First-principles data

[r2SCAN+rVV10] monoclinic Ba₂V₃O₉ in P2₁, (001) in-plane biaxial strain of +1%: V/N = 14.7 Å^3/atom [experiment: unstrained Ba2V3O9 (P21): volume = 14.70 Å³/atom (diffraction)]
[PET-OMat-S (machine-learned potential)] trigonal GeSi₂ in P-3m1, (0001) in-plane biaxial strain of +1.5%: V/N = 21.9 Å^3/atom